Computed values

Q: What does AK13 give for GeO$_4$Zr (P4/nbm, no. 125) (remark: doubtful)?
A: The direction-averaged hole mass m$_h$ (harmonic mean) is 2.583 mₑ.

Task: estimate the rVV10 result for C7H5As (Pc).
Answer: direction-averaged hole mass m$_h$ (harmonic mean) 1.534 mₑ

Task: estimate the PBEsol result for ordered Mg$_{0.125}$Zn$_{0.875}$O (Cm, no. 8).
Answer: direction-averaged hole mass m$_h$ (harmonic mean) 0.537 mₑ

Task: estimate the r2SCAN+D3(BJ) result for SiSSe (P21/c) (+2% uniaxial strain along [001]) (remark: doubtful: two programs disagree under rev-vdW-DF2).
Answer: direction-averaged hole mass m$_h$ (harmonic mean) 1.821 mₑ

Q: What does PBEsol give for davemaoite (CaO$_3$Si) (Pm$\bar{3}$m, no. 221)?
A: The direction-averaged hole mass m$_h$ (harmonic mean) is 0.858 mₑ.

Task: estimate the PBEsol result for ZrTi3Pd4In2Sb2 (C2).
Answer: direction-averaged hole mass m$_h$ (harmonic mean) 0.909 mₑ

Task: estimate the PBEsol result for chalcopyrite CuGaTe$_2$.
Answer: direction-averaged hole mass m$_h$ (harmonic mean) 0.115 mₑ
Measurements on CuGaTe2 (I-42d) find a hole mass of 0.65 m_e (powder, doped, 300 K, density-of-states mass from measured Seebeck and Hall data).

Task: estimate the PBEsol result for Zr2N2O (I4/mmm) (+2% biaxial strain in the (100) plane) (remark: doubtful).
Answer: direction-averaged hole mass m$_h$ (harmonic mean) 0.775 mₑ